* MgVO3 (Cmcm, No. 63): revTPSS magnetization M 0.20 μ_B/atom
* HfAuPtZn (F-43m): WC computed bandgap energy 0.00 eV
* Zn3BN3 (P4/mmm, No. 123): r2SCAN (remark: without LO-TO splitting) highest optical phonon frequency at Γ 1755 1/cm
* InHgF3 (Pm-3m): DD-r2SCANH computed Eg^dir 5.012 eV
* MgIn2S4 (I-42m, No. 121): r2SCAN ρ 3.566 g/cm³, avg. NN distance rNN 2.460 angstrom, unit-cell edge length a 5.577 angstrom, lattice constant c 11.45 angstrom, S-site bond length averaged over the 3 nearest neighbours 2.470 angstrom; vs measured: MgIn2S4 (spinel, Fd-3m): density 4.132 g/cm³ (X-ray density)
* Rb2AgIrCl6 (P-3m1, No. 164): PET-OMat-S (machine-learned potential) second-order elastic constant C11 16.72 GPa, second-order elastic constant C12 5.14 GPa, second-order elastic constant C13 -2.30 GPa, second-order elastic constant C33 7.57 GPa, second-order elastic constant C44 -2.26 GPa
* Mg2La2Pd (I4/mmm): HSE06 (remark: without LO-TO splitting) highest optical phonon frequency at Γ 218 1/cm
* LaPdZn2Al (Imm2, No. 44): MACE-MPA-0 (machine-learned potential) G_VRH 21.33 GPa, E_Hill 57.76 GPa, Poisson's ratio νH in the Hill approximation 0.354, longitudinal acoustic velocity (polycrystalline average) 3.754 km/s, S-wave velocity of the polycrystalline material 1.786 km/s, elastic-constant Debye temperature TD 220.3 K
* zinc-blende AlN, +1.5% (001) biaxial strain: WC volume per atom 10.7 Å³/atom; vs measured: unstrained AlN (P63mc): volume 10.43 Å³/atom (diffraction)
* Rh10NiPt (I4/mmm, No. 139): WC magnetization M 0.00 μ_B/atom
* ordered PbSe0.6Te0.4 (Immm, No. 71): LDA softest optical mode frequency at q = 0 (negative if unstable) -32.33 1/cm
* Mn5Si (R32, No. 155): r2SCAN (remark: doubtful) G_VRH 63.35 GPa, E_Hill 157.6 GPa, second-order elastic constant C11 164.4 GPa, second-order elastic constant C12 68.20 GPa, second-order elastic constant C13 63.32 GPa, second-order elastic constant C33 210.0 GPa
* YTa2Si2C (P4/mmm, No. 123): SevenNet-l3i5 (machine-learned potential) incompressibility 131 GPa
* 2H-YCuO2 (P6_3/mmc, No. 194): r2SCAN static εr 10.3
* CsLi2Cl3 (P-4m2, No. 115): HISS+SOC maximum zone-centre vibrational frequency of the computational cell 398.6 1/cm
* Mg3PCl3 (Pm-3m, No. 221): PET-OMat-S (machine-learned potential) softest optical mode frequency at q = 0 (negative if unstable) 86.68 1/cm, lattice thermal conductivity (κxx + κyy + κzz)/3 at room temperature 3.106 W/m·K, isotropic average of the lattice thermal conductivity tensor at room temperature in the absence of isotopic disorder 3.140 W/m·K
* Hf2Si (I4/mcm, No. 140), +2% strain applied along the [110] axis: HSE06 volume per atom 18.9 Å³/atom
* FeTaF6 (Fm-3m, No. 225), -2% strain applied along the [001] axis: r2SCAN+rVV10 volume per atom 16.0 Å³/atom
* Rb2CaCd2O4 (C2/m, No. 12): MACE-MPA-0+D3(BJ) (machine-learned potential) volume per atom 19.2 Å³/atom
* YAgO2 (P2/m, No. 10): MACE-MPA-0 (machine-learned potential) volume per atom 16.2 Å³/atom
* Ni2AuAg (Fm-3m), on the lattice of Ni2AuSn: r2SCAN magnetization M 0.21 μ_B/atom
* ilmenite NiTiO3 (R-3), +4.5% uniaxial strain along [1-100]: HSE06 (remark: not the ground state) lattice constant c 13.65 angstrom, ρ 5.034 g/cm³, avg. NN distance rNN 1.896 angstrom, minimum first-shell distance around Ni 2.032 angstrom, longest Ni bond length in the first coordination shell 2.162 angstrom, average lateral strain -1.411 %; vs measured: unstrained NiTiO3 (R-3): density 5.097 g/cm³; unstrained NiTiO3 (ilmenite, R-3): a = 5.031, c = 13.788 Å (298 K)
* VMo5 (Cmmm): WC volume per atom 15.1 Å³/atom
* AlNbO4 (P2_12_12, No. 18): LDA harmonic average of the effective mass of holes over crystal directions 1.400 mₑ